According to DFT-PBEsol, orthorhombic Zn₂Cd₃SSe₄ in Imm2 has a transverse speed of sound in a polycrystal of 1.931 km/s and an elastic Debye temperature of 220.9 K. According to PET-OMAD-S (machine-learned potential), BeAg2Br4 in I-42m has a volume of 28 Å³ per atom. According to DFT-r2SCAN, orthorhombic GeSi₅C₂ in Amm2 (remark: without LO-TO splitting) has a highest zone-center phonon frequency of 634 cm⁻¹. At the DFT-PBEsol level, triclinic Zn₃CdGa₂P₂N₈ in P1 shows a lowest optical phonon at the zone centre (negative if imaginary) of 103.8 cm⁻¹, a mean electronic relative permittivity of 5.681 and a long-wavelength refractive index (mean over directions) of 2.384. When BaO (Fm-3m) is measured, the thermal conductivity is 2.3 W/(m K) (300 K) and the thermal conductivity is 3 W/(m K) (ceramic, 298 K). At the DFT-r2SCAN level, B8 barium oxide shows a lowest optical phonon at the zone centre (negative if imaginary) of 79.42 cm⁻¹, a mean lattice thermal conductivity at 300 K of 4.721 W/(m K), a lattice thermal conductivity across the c axis at 300 K of 4.441 W/(m K), a lattice thermal conductivity along the c axis at 300 K of 5.279 W/(m K) and a mean lattice thermal conductivity at 300 K with a single isotope of each element of 4.733 W/(m K). Experiment gives unstrained MgSe (zincblende, F-43m) a band gap of 4.0 eV. At the GW (G0W0 from HSE06) level, zinc-blende magnesium selenide in F-43m (+2.25% biaxial strain parallel to (111), zero out-of-plane strain) shows a calculated smallest direct gap of 4.329 eV. According to SCAN+rVV10, rhombohedral RbK₄AuP₂ in R-3m has a formation energy of -0.5 eV per atom. According to PET-MAD-S 1.6 (machine-learned potential), orthorhombic InAl₄N₅ in Imm2 (biaxially strained by -1% in the (001) plane) has an energy relative to the unstrained cell of 1.968 meV/atom and a mean in-plane stress, positive in tension of -2.799 GPa. According to DFT-r2SCAN, hexagonal HfCoP in P-62m (in the unit cell of NbCoP) has a density of states within about 0.2 eV of the Fermi level of 0.558 states/eV per atom. According to DFT-PBEsol, rhombohedral Mn₃Fe₅ in R32 has a volume of 10 Å³ per atom. At the DFT-HSE06 level, Zr4GeSi in I422 (-4.5% biaxial strain in the (100) plane) shows a density of states within about 0.2 eV of the Fermi level of 0.331 states/eV per atom, an energy relative to the unstrained cell of 74.34 meV/atom and a mean in-plane stress, positive in tension of -14.57 GPa. At the r2SCAN+rVV10 level, W2SnS4Se2 in P3m1 shows a density of 6.974 g/cm³, a mean distance to the nearest neighbour of 2.542 Å, a lattice constant a of 3.261 Å, a lattice constant c of 19.97 Å and a mean distance from the Sn site to its 6 nearest neighbours of 2.771 Å. At the AK13 level, Na2ScSbS4 in P2/m shows a mean electronic relative permittivity of 6.102 and a long-wavelength refractive index (mean over directions) of 2.470. According to DD-RSH-CAM, monoclinic RbK₂InCl₄ in P2/m has a calculated band gap of 5.9 eV. At the PET-OMAD-S (machine-learned potential) level, PtCuPSe2 in Cmc21 (remark: without LO-TO splitting) shows a highest zone-center phonon frequency of 392 cm⁻¹. At the PET-OMat-S (machine-learned potential) level, trigonal V₃WAl₂C₂ in P3m1 shows a bulk modulus of 173 GPa. At the DFT-PBEsol level, tetragonal Sr₂Cu₂InSi in P4mm (in the unit cell of Sr₂Ir₂InSi) shows a calculated band gap of 0.0 eV. According to rigid-ion Morse (force field), orthorhombic Mg₃ZnO₄ in Pmm2 (biaxially strained by +1.5% in the (001) plane) has an energy relative to the unstrained cell of 2.204 meV/atom and a mean in-plane stress, positive in tension of 2.054 GPa. According to DFT-PBEsol, Heusler MnCo2Si in Fm-3m has a lowest optical phonon at the zone centre (negative if imaginary) of 264.7 cm⁻¹. According to DFT (LDA), trigonal PbGeSi₄ in P3m1 has a volume of 23 Å³ per atom. According to rMS-RPBEl, CuAl2Si in P63/mmc has a density of states within about 0.2 eV of the Fermi level of 0.406 states/eV per atom. At the DFT-PBEsol level, tetragonal YTaAs in I4/mmm (+2.25% biaxial strain parallel to (001), zero out-of-plane strain) shows a calculated band gap of 0.0 eV. According to DFT-r2SCAN, cubic MnCo₂ in Fd-3m (remark: without LO-TO splitting) has a highest zone-center phonon frequency of 411 cm⁻¹. According to HSE06+D3(BJ), CdI2-type silicon disulfide (ε = +1% along [11-20], all other strain components zero) has a calculated smallest direct gap of 2.845 eV. At the DFT-PBEsol level, Ta2InAl in I-4m2 shows a formation energy of 0.1 eV per atom. According to BLYP, Cs2KRhF6 in Fm-3m has a volume of 20 Å³ per atom. According to HISS, tetragonal YNiGa₂Al₄ in P4/mmm has a calculated band gap of 0.0 eV. At the SevenNet-0 (machine-learned potential) level, tetragonal TiNbMoAl in P4mm (shear strain of +5.4% between the [001] and [110] directions) shows a lowest optical phonon at the zone centre (negative if imaginary) of 121.9 cm⁻¹. At the BEEF-vdW level, La3YSc2Se3S3 in Cm (on the lattice of La3YLu2Se3S3) shows a density of states within about 0.4 eV of the Fermi level of 0.600 states/eV per atom. According to DFT-HSE06, orthorhombic Cr₃ReFe₂Al₂ in Fmmm has a density of states within about 0.4 eV of the Fermi level of 0.427 states/eV per atom, a shear modulus (Hill average) of 156.1 GPa, a Young's modulus (Hill average) of 388.5 GPa, a highest zone-centre vibration of the computed cell of 462.9 cm⁻¹, a Poisson's ratio (Hill average) of 0.244 and a longitudinal speed of sound in a polycrystal of 7.191 km/s. According to DFT-r2SCAN, trigonal Cd₃Se₂Te in P3m1 has a lattice constant a of 4.438 Å, a lattice constant c of 10.87 Å, a density of 5.579 g/cm³ and a mean distance to the nearest neighbour of 2.683 Å. At the DFT-PBEsol level, trigonal Ti₂Ru₃Sn in P-3m1 shows a lowest optical phonon at the zone centre (negative if imaginary) of 168.8 cm⁻¹.